DFT results

Q: What does DFT-r2SCAN give for barium monoferrite (BaFe2S4) ((001) biaxial strain, ε = +0.8%)?
A: The theoretical band-gap energy is 1.22 eV.

Task: estimate the PET-OMat-S (machine-learned potential) result for NbW2Ge3Si3 [I4mm].
Answer: elastic stiffness constant C44 141.9 GPa, ν_VRH 0.198, isotropic aggregate VP 6.066 km/s, polycrystalline transverse sound velocity 3.724 km/s and ΘD (elastic) 497.4 K

Q: What does MACE-MPA-0 (machine-learned potential) give for Al2S3 [R-3c]?
A: The cell volume per atom is 17.6 Å^3/atom.

Task: estimate the HSEsol result for CO2 [Fd-3m].
Answer: theoretical min. direct gap 5.781 eV

As measured, YTaO4 (M' monoclinic, P2/c) has a density of 7.55 g/cm³ (lightly doped phosphor). As measured, YTaO4 (P2/c) has a = 5.109, c = 5.296 Å (powder, synchrotron X-ray diffraction, on the paper's own axes).
Q: What does DFT-PBEsol give for M'-YTaO4 ((001) biaxial strain, ε = -1.5%)?
A: The unit-cell parameter a is 5.028 Å, the lattice constant b is 5.341 Å, the lattice parameter c is 5.339 Å, the theoretical density is 7.783 g/cm³, the nearest-neighbor distance averaged over all atoms is 1.973 Å and the shortest Ta–neighbor distance in the first coordination shell is 1.869 Å.

Task: estimate the DFT-PBE result for TiSi4C5 [R3m] (biaxially strained by +2.4% in the (11-20) plane, cell otherwise fixed).
Answer: ΔE vs. the undeformed cell 19.07 meV/atom and average in-plane stress (tensile positive) 11.11 GPa

Q: What does DFT-r2SCAN give for Rb2TaNbO6 [Pmm2]?
A: The theoretical density is 6.632 g/cm³, the nearest-neighbor distance averaged over all atoms is 2.095 Å, the unit-cell parameter a is 4.006 Å, the lattice constant b is 5.801 Å, the lattice parameter c is 5.827 Å and the d_avg (Rb site to first-shell neighbours) is 2.868 Å.

Task: estimate the optB88-vdW result for TiSi2C3 [P3m1].
Answer: average DOS within approximately ±0.2 eV of the Fermi level 0.329 states/eV per atom

Q: What does DFT-PBEsol give for ordered Zr0.5Ti0.5O2 [Pmma] (under uniaxial strain of -0.75% in the [010] direction)?
A: The effective mass of electrons is 0.71 mₑ.

Q: What does DFT-PBEsol give for GaSc5N6 [P-6m2] (uniaxial [0001] strain of +3%, laterally clamped)?
A: The mh* (harmonic average over directions) is 0.278 mₑ, the ΔE vs. the undeformed cell is 10.68 meV/atom and the uniaxial stress (tension positive) is 8.528 GPa.

Q: What does PET-OMAD-S (machine-learned potential) give for Ba2TiVS6 [P-3m1] (+1.5% uniaxial strain along [11-20], other dimensions held)?
A: The ΔE vs. the undeformed cell is 1.220 meV/atom and the uniaxial stress (tension positive) is 1.185 GPa.

Q: What does vdW-DF-cx give for TiSiO4 [Pmma]?
A: The theoretical min. direct gap is 3.406 eV.

Q: What does DFT-PBE give for ordered Ge1.5Si1.5N4 [C2]?
A: The effective mass of electrons is 0.34 mₑ.

Q: What does PBE+D3(BJ) give for an isolated sheet of BiSb3Te6 (isotropic in-plane strain of +1%) (remark: doubtful)?
A: The mh* (harmonic average over directions) is 0.451 mₑ.

Q: What does rev-vdW-DF2 give for FeNbTe4 [P2/m]?
A: The net magnetic moment μ is 0.10 μB/atom.

Q: What does rev-vdW-DF2 give for ordered Ge0.5Si2Sn0.5C2 [P3m1] ((0001) biaxial strain, ε = -0.75%)?
A: The cell volume per atom is 13.2 Å^3/atom.

Q: What does DFT (LDA) give for ordered WS1.25Se0.75 [P3m1] ((0001) biaxial strain, ε = -0.5%)?
A: The mh* (harmonic average over directions) is 0.775 mₑ.

Q: What does DFT-PBE give for TaRuN2 [P-6]?
A: The average DOS within approximately ±0.4 eV of the Fermi level is 0.657 states/eV per atom.

Q: What does DFT (LDA) give for GaB5N3P3 [Amm2]?
A: The effective mass of electrons is 0.14 mₑ.

Task: estimate the DFT-PBEsol result for ordered In1.5Al0.5O3 [R3].
Answer: unit-cell parameter a 5.337 Å, lattice parameter c 14.07 Å, theoretical density 6.710 g/cm³, nearest-neighbor distance averaged over all atoms 1.996 Å, shortest Al–neighbor distance in the first coordination shell 1.918 Å and largest Al–ligand distance in the first coordination shell 1.981 Å

Q: What does DFT-PBE give for WMo5C6 [Amm2]?
A: The average DOS within approximately ±0.4 eV of the Fermi level is 0.213 states/eV per atom.

Q: What does DFT-PBEsol give for MnVP2 [Pmn21] (-3% uniaxial strain along [100])?
A: The largest V–ligand distance in the first coordination shell is 2.384 Å and the average lateral strain is 0.752 %.

Task: estimate the DFT-PBE result for SrZn2Sb2 [P-4m2] (remark: doubtful).
Answer: average DOS within approximately ±0.2 eV of the Fermi level 0.374 states/eV per atom

Q: What does r2SCAN+rVV10 give for HfTi3Si4 [P21/m]?
A: The average DOS within approximately ±0.4 eV of the Fermi level is 0.341 states/eV per atom.